| Compound | Symmetry | Case | measured | Functional | Remark | Bulk modulus B0 [GPa] |
|---|---|---|---|---|---|---|
| PrN | Fm-3m | - | - | GGA-PBE | - | 119 |
| Ta4MoC5 | R-3m | - | - | PET-OMat-S (machine-learned potential) | - | 318 |
| ordered ZnGa0.5Al1.5O4 | R-3m | - | - | GGA-PBEsol | - | 198 |
| tetragonal HfO2 | - | - | HfO2 (PbCl2 type, Pnma): bulk modulus = 340 GPa | WC | - | 207 |
| ZrSiO4 | Cmmm | - | ZrSiO4 (zircon, I41/amd): bulk modulus = 224.9 GPa (single crystal, 300 K, single-crystal X-ray diffraction in diamond-anvil cell) | rigid-ion Morse (force field) | doubtful: it relaxed to a cell whose proportions differ from the given one's by over 8% | 286 |
| Sr2TiPbO6 | P4/mmm | - | - | MACE-MPA-0 (machine-learned potential) | - | 131 |
| Pt3PdGe2Si2 | Pm | - | - | PET-MAD-S 1.6 (machine-learned potential) | - | 148 |
| Ba2Si | Fm-3m | - | - | r²SCAN+D3(BJ) | - | 23 |
| ZrTiH2 | Pmm2 | - | - | PET-OMat-S (machine-learned potential) | - | 113 |
| CuPdSn | I4/mmm | - | - | PET-OMat-S (machine-learned potential) | - | 103 |
| β′-MgAg | - | - | bulk modulus = 64.8 GPa (beta', single crystal, 350 K, from single-crystal elastic constants) | MACE-MPA-0 (machine-learned potential) | - | 58 |
| BiP4TaO10 | Pc | - | - | MACE-MPA-0 (machine-learned potential) | - | 43 |
| ordered HgSe0.5Te0.5 | P3m1 | in the Cd2SeTe lattice | - | GGA-PBEsol | - | 50 |
| VTaO4 | R-3m | - | - | PET-OMat-S+D3(BJ) (machine-learned potential) | - | 252 |
| Al2AsSb | R3m | - | - | SevenNet-0 (machine-learned potential) | - | 55 |
| V3In2N | P4132 | - | - | PET-OMat-S (machine-learned potential) | - | 155 |